DFT results

TiGe [F-43m] by RPBE -> volume per atom 26.2 Å3/atom
ordered W0.6Mo0.4 [C2/m], +0.8% biaxial strain in the (001) plane by PBEsol -> volume per atom 15.7 Å3/atom
Cu2ZnGeTe4 [I-42m] by LDA -> volume per atom 26.3 Å3/atom
TbY2O4Cl [P4/mmm], at 3 GPa by SevenNet-l3i5 (machine-learned potential) -> volume per atom 16.7 Å3/atom
PdNi6 [R-3] by MEAM (force field) -> volume per atom 11.6 Å3/atom
rock-salt ScS [Fm-3m], -1% biaxial strain in the (001) plane by SCAN -> volume per atom 17.4 Å3/atom; vs experimental value: unstrained ScS (Fm-3m): volume 17.23 Å³/atom (diffraction)
ordered Ge0.2Si0.8C [R3m] by PET-OMAD-S+D3(BJ) (machine-learned potential) -> volume per atom 10.5 Å3/atom
Zr2Ni8AgGa [R3m], -2% biaxial strain in the (0001) plane by PBE -> volume per atom 12.9 Å3/atom
Sr2ZrSnO6 [I4/m] by PBEsol -> volume per atom 13.4 Å3/atom
cinnabar-type mercury(II) telluride, -2.25% uniaxial strain along [1-100] by PBEsol -> volume per atom 29.6 Å3/atom; vs experimental value: unstrained HgTe (F-43m): volume 33.70 Å³/atom (diffraction)
GeTaCSn [Pmm2] by PBEsol -> volume per atom 19.5 Å3/atom
Ge3Si3N8 [P-6] by PBEsol -> volume per atom 11.5 Å3/atom